We ran GGA-PBEsol on a sheet of TaS2 (-0.8% biaxial strain in its plane) (remark: without LO-TO splitting) and found that its highest zone-center phonon frequency is 395 cm-1.
When MoP in P-6m2, #187 (-2.4% biaxial strain in the (0001) plane) is calculated with optB88-vdW (remark: without LO-TO splitting), the highest zone-center phonon frequency is 407 cm-1. Experiment gives unstrained MoP (P-6m2) a highest zone-centre phonon of 409 cm⁻¹ (single crystal, Raman at room temperature).
When CdHgZnTe3 in P3m1, #156 (-1.2% biaxial strain in the (0001) plane) is calculated with Stillinger-Weber (force field) (remark: without LO-TO splitting), the highest zone-center phonon frequency is 266 cm-1.
We ran EAM (force field) on PtAg5 in P-3m1, #164 (remark: without LO-TO splitting) and found that its highest zone-center phonon frequency is 178 cm-1.
We ran GGA-PBEsol on fluorite-type PtSn2 (on the lattice of PtIn2) (remark: without LO-TO splitting) and found that its highest zone-center phonon frequency is 156 cm-1.
When Al6P5N in P31m, #157 is calculated with GGA-PBE (remark: without LO-TO splitting), the highest zone-center phonon frequency is 577 cm-1.
We ran PET-OMat-S (machine-learned potential) on ordered Sn0.1Si0.4Ge0.5 in I-4m2, #119 (remark: without LO-TO splitting) and found that its highest zone-center phonon frequency is 388 cm-1.
We ran GGA-PBEsol on In2GaP3 in Imm2, #44 (+1.6% uniaxial strain along [010], other dimensions held) (remark: without LO-TO splitting) and found that its highest zone-center phonon frequency is 350 cm-1.
When Li16Sb2N8O in R-3, #148 is calculated with SevenNet-0 (machine-learned potential) (remark: without LO-TO splitting), the highest zone-center phonon frequency is 684 cm-1.
When ordered In0.5Ga0.5Te in P-6m2, #187 is calculated with PBE+D3(BJ) (remark: without LO-TO splitting), the highest zone-center phonon frequency is 271 cm-1.
When InAlAsSb in P3m1, #156 is calculated with DFT-LDA (remark: without LO-TO splitting), the highest zone-center phonon frequency is 344 cm-1.
When WS2 in P63/mmc (+3% biaxial strain in the (0001) plane) is calculated with PBE+D3(BJ) (remark: without LO-TO splitting), the highest zone-center phonon frequency is 423 cm-1. When WS2 (P63/mmc) is measured, the highest zone-centre phonon is 438 cm⁻¹ (at 300 K, by infrared reflectance, on a pressed pellet).
When a 2D form of CdCl2 is calculated with revTPSS (remark: without LO-TO splitting), the highest zone-center phonon frequency is 232 cm-1.
When BaSrF4 in P4/mmm is calculated with GGA-PBE (remark: without LO-TO splitting), the highest zone-center phonon frequency is 325 cm-1.
When Na3As in Fm-3m (-0.5% uniaxial strain along [110]) is calculated with SevenNet-0+D3(BJ) (machine-learned potential) (remark: without LO-TO splitting), the highest zone-center phonon frequency is 186 cm-1.
We ran r²SCAN on B1 HfC (remark: without LO-TO splitting) and found that its highest zone-center phonon frequency is 420 cm-1.
We ran GGA-PBEsol on ZrTi2N3 in I4/mmm, #139 (+1% biaxial strain in the (001) plane) (remark: without LO-TO splitting) and found that its highest zone-center phonon frequency is 612 cm-1.
When L12 PaIr3 (+2.4% biaxial strain in the (001) plane, other dimensions held) is calculated with PET-MAD-S 1.6 (machine-learned potential) (remark: without LO-TO splitting), the highest zone-center phonon frequency is 144 cm-1.
When In3PAsSb in P3m1, #156 is calculated with DFT-LDA (remark: without LO-TO splitting), the highest zone-center phonon frequency is 309 cm-1.
We ran rev-vdW-DF2 on WOTe in P-6m2, #187 (remark: doubtful: differences from other cells or methods may come from unequal k-meshes, smearings or other settings; without LO-TO splitting) and found that its highest zone-center phonon frequency is 655 cm-1.
We ran GGA-PBEsol on CuPt-ordered InGaAs2 in R3m (-1% biaxial strain in the (0001) plane) (remark: without LO-TO splitting) and found that its highest zone-center phonon frequency is 253 cm-1.
We ran MACE-MPA-0 (machine-learned potential) on SrAl2ZrO6 in R32, #155 (remark: without LO-TO splitting) and found that its highest zone-center phonon frequency is 766 cm-1.
When CuAu-ordered GaAs0.5Sb0.5 (+2% biaxial strain in the (001) plane) is calculated with GGA-PBEsol (remark: without LO-TO splitting), the highest zone-center phonon frequency is 238 cm-1.
We ran DFT-LDA on griceite (LiF) (+1.6% uniaxial strain along [001], other dimensions held) (remark: without LO-TO splitting) and found that its highest zone-center phonon frequency is 353 cm-1. When unstrained LiF (Fm-3m) is measured, the highest zone-centre phonon is 305.2 cm⁻¹.
When Heusler TaRu2Al (at 15 GPa) is calculated with WC (remark: without LO-TO splitting), the highest zone-center phonon frequency is 336 cm-1.
When CaZn2S2Te in Imm2, #44 is calculated with GGA-PBE (remark: without LO-TO splitting), the highest zone-center phonon frequency is 298 cm-1.
When GeTa4C4Sn in P3m1 is calculated with MACE-MPA-0 (machine-learned potential) (remark: without LO-TO splitting), the highest zone-center phonon frequency is 553 cm-1.
We ran SCAN on InSb-I (remark: without LO-TO splitting) and found that its highest zone-center phonon frequency is 174 cm-1. As measured, it has a highest zone-centre phonon of 180 cm⁻¹ (zinc blende, Raman spectroscopy).
When Li2HfMoO6 in R3, #146 is calculated with PET-OMat-S (machine-learned potential) (remark: without LO-TO splitting), the highest zone-center phonon frequency is 830 cm-1.
When InGaO3 in R3c is calculated with r²SCAN (remark: without LO-TO splitting), the highest zone-center phonon frequency is 657 cm-1.
We ran SevenNet-0 (machine-learned potential) on Fe2Co3Ni3 in R-3m (remark: without LO-TO splitting) and found that its highest zone-center phonon frequency is 264 cm-1.
We ran MACE-MPA-0 (machine-learned potential) on TaCu in C2/m, #12 (remark: without LO-TO splitting) and found that its highest zone-center phonon frequency is 236 cm-1.